Simulation summary

formula & space group & case & functional & volume [Å³ per atom] & expt. \\
\hline
Sr3MgO4 & Cmmm & - & MACE-MPA-0 (machine-learned potential) & 15.8 & - \\
ordered InSe0.75S0.25 & R3m & +0.5% [11-20] uniaxial strain & MACE-MPA-0+D3(BJ) (machine-learned potential) & 29.5 & - \\
Ti3AuN & Pm-3m & +1% biaxial strain parallel to (001) & r2SCAN+D3(BJ)-ATM & 14.0 & - \\
In4Al2PSb5 & P3m1 & +3% biaxial strain in the (0001) plane & PBEsol & 32.5 & - \\
Ta3In & P4/mmm & +1.2% biaxial strain in the (100) plane & HSE06 & 18.9 & - \\
TiTaCu & P4/nmm & at 9 GPa & SevenNet-l3i5 (machine-learned potential) & 15.1 & - \\
Ta4AuIn3 & P4/mmm & - & optB88-vdW & 19.1 & - \\
L12 Pt3Ga & Pm-3m & - & sX-LDA & 14.4 & Pt3Ga (P4/mbm): volume 14.76 Å³/atom (diffraction) \\